Within PBEsol, Mg3ZnO4 (space group Cmmm) is found to have a volume per atom of 10 Å³/atom.
AuFeV2O7 (space group C2) (+0.5% biaxial strain in the (001) plane) was studied in PBE, where its longest V–neighbour distance in the first coordination sphere equals 1.806 Å and its strain perpendicular to the (001) plane equals -0.397 %.
Within LDA, barium tin zirconium oxide (BaSnZr2O6) (space group Pmm2) is found to have a computed minimum direct band gap of 2.893 eV.
Within HSE06@PBE, cesium molybdenum sodium fluoride (Cs2MoNaF6) (space group Fm-3m) (biaxial ε_∥ = +2.4%, (111) plane) is found to have a computed energy gap of 4.1 eV.
Within PBEsol, manganese gold aluminum carbide (Mn6AuAlC2) (space group P4/mmm) (in the Mn6CuAlC2 lattice) is found to have a magnetic moment of 1.0 μB per atom.
Within PBEsol, gold tin antimonide (AuSn8Sb) (space group C222) is found to have a density of states N(E) averaged over approximately E_F ± 0.2 eV of 0.471 states/eV per atom.
ordered Sn0.125Si0.875C (space group Pm) was studied in PBE, where its electron effective mass equals 0.36 m_e.
Tl3AsS3 (space group R3m) (pressurized to 1.5 GPa) was studied in WC, where its computed energy gap equals 0.5 eV.
CsCl-type MgPd was studied in r2SCAN (remark: without LO-TO splitting), where its top zone-centre optical mode equals 244 cm^-1.
zirconium silver germanide (Zr3Ag4Ge2) (space group P-62m) (biaxial ε_∥ = -3%, (0001) plane) was studied in PBE, where its unit cell dimension a equals 6.734 Å, its cell length c equals 4.243 Å, its volumetric mass density equals 8.473 g/cm³, its average nearest-neighbor distance ⟨d_NN⟩ equals 2.682 Å, its minimum first-shell coordination distance d_min of Ge equals 2.565 Å and its longest Ge–neighbour distance in the first coordination sphere equals 2.921 Å.
Within TASK, CuPt-ordered Al0.5Ga0.5As (space group R3m) is found to have a computed energy gap of 1.7 eV.
alpha′-Ag3In (space group Pm-3m) was studied in LDA, where its average band velocity magnitude at E_F equals 12.15 10⁵ m/s.
Within PBEsol, Sn2GeSi5 (space group Cm) (+2.4% uniaxial strain along [001]) is found to have a volume per atom of 24 Å³/atom.
Na2PdBr3Cl (space group Amm2) was studied in SevenNet-l3i5 (machine-learned potential), where its volume per atom equals 28 Å³/atom.
TlGaSeTe (space group P-6m2) was studied in PBE+D3(BJ), where its bulk modulus K equals 26 GPa.
ordered Al0.5In0.5As (space group P-3m1) (pressurized to 3 GPa) was studied in rVV10, where its volume per atom equals 25 Å³/atom.
Within AM05, intermetallic Ru2Co2Cu3Al7 (space group P4mm) (biaxial ε_∥ = +2.4%, (001) plane) is found to have a density of states N(E) averaged over approximately E_F ± 0.4 eV of 0.455 states/eV per atom and a maximum atom-resolved spin moment of 0.000 Bohr magnetons.
Within PBEsol, CdHgSeTe (space group R3m) (uniaxially strained by -1% along [0001]) is found to have a mean strain normal to the load axis of 0.315 %.
Mg6S3SeTe2 (space group P3m1) was studied in LDA, where its volume per atom equals 26 Å³/atom.
lithium tantalum oxide (Li2TaO2) (space group P-3m1) was studied in vdW-DF-cx, where its volume per atom equals 9 Å³/atom.
Within rev-vdW-DF2, wurtzite aluminium arsenide (space group P6_3mc) (biaxial ε_∥ = -3%, (0001) plane) is found to have an E(ε) − E(0) of 21.98 meV per atom and an average in-plane stress (tensile positive) of -5.224 GPa.
Within PBE, intermetallic TaMnRuAl (space group F-43m) (biaxial ε_∥ = -1.5%, (001) plane) is found to have a density of states N(E) averaged over approximately E_F ± 0.2 eV of 0.824 states/eV per atom, an average band velocity magnitude at E_F of 2.136 10⁵ m/s, a DOS spin polarization near E_F of -87.09 %, a maximum atom-resolved spin moment of 0.939 Bohr magnetons, an E(ε) − E(0) of 7.310 meV per atom and an average in-plane stress (tensile positive) of -5.568 GPa.
Within GLLB-SC, Ag2LiCl2Br (space group P3m1) (biaxial ε_∥ = +1.5%, (0001) plane) (remark: doubtful) is found to have a hole conductivity effective mass (directional harmonic mean) of 1.283 m_e.
Within PBE, intermetallic SrIn2 (space group P6_3/mmc) (uniaxially strained by +2% along [1-100]) is found to have a unit cell dimension a of 5.167 Å, a cell length c of 8.117 Å, a volumetric mass density of 5.689 g/cm³, an average nearest-neighbor distance ⟨d_NN⟩ of 3.156 Å, a minimum first-shell coordination distance d_min of In of 3.039 Å and a longest In–neighbour distance in the first coordination sphere of 3.869 Å.
hafnium(IV) silicate (space group Cmmm) was studied in B3LYP, where its computed minimum direct band gap equals 3.922 eV.
tungsten molybdenum tantalum nitride (W2MoTaN4) (space group P3m1) (uniaxially strained by -1.2% along [1-100]) was studied in PBEsol, where its density of states N(E) averaged over approximately E_F ± 0.2 eV equals 0.317 states/eV per atom, its E(ε) − E(0) equals 2.543 meV per atom and its longitudinal stress in uniaxial tension (+) or compression (−) equals -6.656 GPa.
intermetallic TmLi2In (space group Fm-3m) (in the TmAu2In lattice) was studied in PBE+U, where its density of states N(E) averaged over approximately E_F ± 0.2 eV equals 2.334 states/eV per atom, its average band velocity magnitude at E_F equals 0.950 10⁵ m/s, its DOS spin polarization near E_F equals -83.97 % and its maximum atom-resolved spin moment equals 1.403 Bohr magnetons.
CaGa2As2 (space group R-3m) was studied in PET-OMAD-S (machine-learned potential), where its lowest zone-center optical phonon frequency (negative if imaginary) equals 72.86 cm^-1.
Within rev-vdW-DF2, Hf2Si4C3Ge3 (space group P3m1) is found to have a formation enthalpy of 0.1 eV/atom.
rock-salt germanium(II) selenide was studied in LDA, where its volume per atom equals 22 Å³/atom. As measured, GeSe (Pnma) has a volume of 22.57 Å³/atom (diffraction).
Within PBEsol, YBi2O4Cl (space group P4/mmm) (under biaxial strain of +2.25% in the (110) plane, other dimensions fixed) is found to have an E(ε) − E(0) of 8.423 meV per atom and an average in-plane stress (tensile positive) of 3.781 GPa.
Within PBE, yttrium ruthenium boride (YRuB) (space group P-62m) (in the ScRuB lattice) (remark: doubtful) is found to have a density of states N(E) averaged over approximately E_F ± 0.2 eV of 0.696 states/eV per atom.